## TiHf2NbO8 (space group Cmm2, orthorhombic)
optB88-vdW results
formation energy from the elements: -3.47 eV per atom

## Cd5ZnS3Se3 (space group P3m1, trigonal), +1% biaxial strain in the (0001) plane
PBE+D4 results
atomic volume: 26.5 Å3/atom

## L12 MnNi3, -1.5% biaxial strain in the (001) plane
SevenNet-l3i5 (machine-learned potential) results
atomic volume: 11.2 Å3/atom
expt.: unstrained MnNi3 (Pm-3m): volume 11.60 Å³/atom (diffraction)

## SnW2MoS8 (space group P3m1, trigonal), -2% uniaxial strain along [11-20]
PBE+D3(BJ) results
atomic volume: 18.2 Å3/atom

## 2H-tungsten(IV) sulfide
rev-vdW-DF2 results
unit-cell edge length a: 3.170 Å
unit cell dimension c: 12.40 Å
volumetric mass density: 7.633 g/cm³
mean nearest-neighbour (NN) spacing: 2.416 Å
minimum distance from W to any other atom: 2.416 Å
expt.: a = 3.159 Å (synchrotron powder XRD), density 7.5 g/cm³ (tungstenite, hexagonal, 283 K)

## InGaN2 (space group Cm, monoclinic), -1.5% biaxial strain in the (010) plane
GFN1-xTB (tight binding) results
atomic volume: 14.7 Å3/atom

## BaSrZr2O6 (space group Pmm2)
MACE-MPA-0 (machine-learned potential) results
remark: without LO-TO splitting
ω_max(Γ): 746 cm^-1

## Li2TaNbO6 (space group R3, rhombohedral), -1% uniaxial strain along [0001]
optB88-vdW results
remark: doubtful
effective mass of electrons: 1.38 m₀

## Dy3Ni4P4 (space group Pmmm, orthorhombic)
GGA-PBE results
atomic volume: 15.5 Å3/atom

## Fe3NiO4 (space group Pmmm)
GGA-PBEsol results
average DOS within approximately ±0.2 eV of the Fermi level: 0.753 states/eV per atom
spin polarization near E_F: -80.60 %
maximum local spin moment: 3.665 μ_B

## ScAl5N6 (space group P3m1, trigonal), on the lattice of GaAl5N6
GGA-PBEsol results
mean nearest-neighbour (NN) spacing: 1.879 Å
mean Sc-site bond distance (CN = 4): 2.010 Å

## FeCo2MoO6 (space group R3)
PBE+U results
formation energy from the elements: -1.58 eV per atom

## Ba2La2V4O11 (space group Cmmm, orthorhombic)
PBE+U results
magnetic moment: 0.00 μB per atom

## TiS2 (titanium disulphide) (space group P63/mmc, hexagonal), -1.5% uniaxial strain along [0001]
r2SCAN+rVV10 results
E_strain: 0.716 meV/atom
axial stress under uniaxial loading (tensile positive): -0.367 GPa

## Hg2ZnSe2Te (space group Immm, orthorhombic)
GGA-PBEsol results
atomic volume: 22.7 Å3/atom

## BN (boron nitride) (space group Fmm2, orthorhombic)
rev-vdW-DF2 results
atomic volume: 8.9 Å3/atom
expt.: BN (F-43m): volume 5.91 Å³/atom (diffraction)

## SbZn3 (space group Pm-3m)
PET-OMAD-S (machine-learned potential) results
shear modulus (VRH average): 3.21 GPa
Young's modulus (Voigt–Reuss–Hill average): 9.52 GPa
elastic constant C11: 96.96 GPa
elastic constant C12: 78.63 GPa
elastic constant C44: 1.30 GPa
polycrystalline Poisson's ratio ν (Hill average): 0.481

## InAlPSb (space group P3m1, trigonal), -2.4% biaxial strain in the (10-10) plane, other dimensions held
GGA-PBE results
average DOS within approximately ±0.2 eV of the Fermi level: 0.084 states/eV per atom
E_strain: 13.15 meV/atom
mean biaxial stress (tension positive): -3.303 GPa

## VSnS3Se (space group P3m1, trigonal)
GGA-PBEsol results
average DOS within approximately ±0.2 eV of the Fermi level: 0.417 states/eV per atom
spin polarization near E_F: 75.93 %
maximum local spin moment: 1.155 μ_B

## Ge2SbGaTe5 (space group P3m1, trigonal)
r²SCAN results
remark: doubtful: it includes the strain energy of another functional's geometry
formation energy from the elements: -0.09 eV per atom

## In3ScO6 (space group R32)
HSEsol results
computed band gap: 3.67 eV

## AuCuMn2Sb2 (space group Cm)
GGA-PBE results
minimum distance from Mn to its nearest neighbors: 2.631 Å
longest Mn–neighbour distance in the first coordination sphere: 3.273 Å

## HgZn5Te6 (space group Cm)
Stillinger-Weber (force field) results
atomic volume: 29.2 Å3/atom

## SiO2 (silicon(IV) oxide) (space group I41/amd, tetragonal)
GGA-PBE results
remark: without LO-TO splitting
ω_max(Γ): 895 cm^-1
expt.: SiO2 (rutile (stishovite), P42/mnm): highest zone-centre phonon 967 cm⁻¹ (Raman scattering)

## GaIn3P2Sb2 (space group R3m, rhombohedral)
SevenNet-l3i5 (machine-learned potential) results
B_0: 42 GPa

## MoSnS4 (space group Cmmm, orthorhombic), at 1 GPa
r²SCAN results
average DOS within approximately ±0.2 eV of the Fermi level: 0.478 states/eV per atom

## FeB4 (space group Pnnm), at 2.5 GPa
r²SCAN results
atomic volume: 7.1 Å3/atom
expt.: FeB4 (Pnnm) at ambient pressure: volume 7.28 Å³/atom (diffraction)

## CdSc2Te4 (space group I-4, tetragonal)
r²SCAN results
atomic volume: 37.5 Å3/atom

## PbSnTe2 (space group Pmma, orthorhombic), +1% biaxial strain in the (001) plane
r²SCAN results
atomic volume: 34.5 Å3/atom

## CuMnSb (space group I-4m2, tetragonal), -2% biaxial strain in the (001) plane
GGA-PBE results
magnetic moment: 0.00 μB per atom

## TaRuO4 (space group P21/c, monoclinic), +1.2% uniaxial strain along [001]
MACE-MPA-0 (machine-learned potential) results
atomic volume: 10.6 Å3/atom

## Ag (metallic silver) (space group Fm-3m, cubic)
GFN1-xTB (tight binding) results
atomic volume: 18.9 Å3/atom
expt.: volume 17.06 Å³/atom (diffraction)